Computed values

Q: What does PBEsol give for tetragonal HfZn6Zr [I4mm]?
A: The formation energy is -0.2 eV per atom.

Q: What does MACE-MPA-0 (machine-learned potential) give for orthorhombic CN3Ti3V [Amm2]?
A: The formation energy is -1.4 eV per atom.

Q: What does PET-MAD-S 1.6 (machine-learned potential) give for monoclinic Ge3N8Sn3 [C2]?
A: The formation energy is 0.1 eV per atom.

Task: estimate the LDA result for Cd2SSe [R-3m] (remark: doubtful: it includes the strain energy of another functional's geometry).
Answer: formation energy -0.5 eV per atom

Task: estimate the PET-OMAD-S (machine-learned potential) result for HfZrNb2S8 [C2/m].
Answer: formation energy -1.3 eV per atom

Q: What does r²SCAN+rVV10 give for orthorhombic AuFeNi2 [Pmma] (remark: doubtful: it includes the strain energy of another functional's geometry)?
A: The formation energy is 0.0 eV per atom.

Task: estimate the PET-OMat-S (machine-learned potential) result for orthorhombic CGe8Si [Imm2].
Answer: formation energy 0.3 eV per atom

As measured, BaH2 (orthorhombic, Pnma) has a formation enthalpy of -41 kcal/mol, or -0.593 eV/atom.
Task: estimate the PBEsol result for cubic BaH2 [Fm-3m].
Answer: formation energy -0.5 eV per atom

Task: estimate the revPBE result for rhombohedral O2SnZn [R-3m] (remark: doubtful: it includes the strain energy of another functional's geometry).
Answer: formation energy -0.8 eV per atom

Q: What does PET-OMat-S (machine-learned potential) give for ZrVN2 [P4/mmm]?
A: The formation energy is -1.3 eV per atom.

Task: estimate the LDA result for trigonal S2Se8Sn4W [P3m1] (remark: doubtful: it includes the strain energy of another functional's geometry).
Answer: formation energy -0.3 eV per atom

Q: What does PBEsol give for rhombohedral Co3Cu2Pt3 [R3m] (remark: doubtful: it includes the strain energy of another functional's geometry)?
A: The formation energy is 0.0 eV per atom.

Task: estimate the SevenNet-l3i5 (machine-learned potential) result for Ta2Nb4S15 [Cm].
Answer: formation energy -0.7 eV per atom

Q: What does PBEsol give for tetragonal MoNi [P4/mmm] (remark: doubtful: it includes the strain energy of another functional's geometry)?
A: The formation energy is 0.1 eV per atom.

Experimentally, HfO3Sr (Pnma) has a formation enthalpy of -1784 kJ/mol (298 K, Kubaschewski's thermochemical tables).
Task: estimate the SevenNet-l3i5+D3(BJ) (machine-learned potential) result for tetragonal HfO3Sr [I4/mcm].
Answer: formation energy -3.5 eV per atom

Q: What does r²SCAN give for rhombohedral AlGaO3 [R-3] (remark: doubtful: it includes the strain energy of another functional's geometry)?
A: The formation energy is -2.7 eV per atom.

Q: What does SevenNet-0 (machine-learned potential) give for trigonal As2GaIn3Sb2 [P3m1]?
A: The formation energy is -0.2 eV per atom.

Q: What does LDA give for In3GaAs4 [Cm] (remark: doubtful: it includes the strain energy of another functional's geometry)?
A: The formation energy is -0.2 eV per atom.

Task: estimate the PBEsol result for cubic Ge6Ir7Ti4 [Im-3m].
Answer: formation energy -0.6 eV per atom

Task: estimate the r²SCAN+rVV10 result for hexagonal HgPbS2 [P-6m2].
Answer: formation energy -0.2 eV per atom

Task: estimate the PBEsol result for trigonal NiPd [P-3m1].
Answer: formation energy 0.1 eV per atom

Task: estimate the PBE result for trigonal Ba3O9Sn2Ti [P-3m1] (remark: doubtful: it includes the strain energy of another functional's geometry).
Answer: formation energy -2.5 eV per atom

Task: estimate the PBE result for tetragonal CoGa8Lu2 [P4/mmm].
Answer: formation energy -0.5 eV per atom

Task: estimate the PBE+D3(BJ) result for rhombohedral BrMg2Sb [R3m].
Answer: formation energy -0.6 eV per atom

Task: estimate the PBEsol result for tetragonal MgSe2Zn [P4/mmm].
Answer: formation energy -0.9 eV per atom

Q: What does PBE give for hexagonal B2C2Ge3Hg3 [P-6m2]?
A: The formation energy is 1.0 eV per atom.

Task: estimate the LDA result for monoclinic InN6Sc3Y2 [Cm] (remark: doubtful: it includes the strain energy of another functional's geometry).
Answer: formation energy -1.8 eV per atom

Task: estimate the LDA result for hexagonal BN2Ni [P-6m2] (remark: doubtful: it includes the strain energy of another functional's geometry).
Answer: formation energy 0.1 eV per atom

Task: estimate the r²SCAN result for cubic PW [Fm-3m].
Answer: formation energy 0.4 eV per atom

Task: estimate the PET-OMat-S (machine-learned potential) result for orthorhombic Co4MoRu2W [Amm2].
Answer: formation energy -0.1 eV per atom

Q: What does PET-OMat-S (machine-learned potential) give for monoclinic C5HfNb5 [Cm]?
A: The formation energy is -0.7 eV per atom.

Q: What does PBE give for rhombohedral CoCu [R-3m]?
A: The formation energy is 0.1 eV per atom.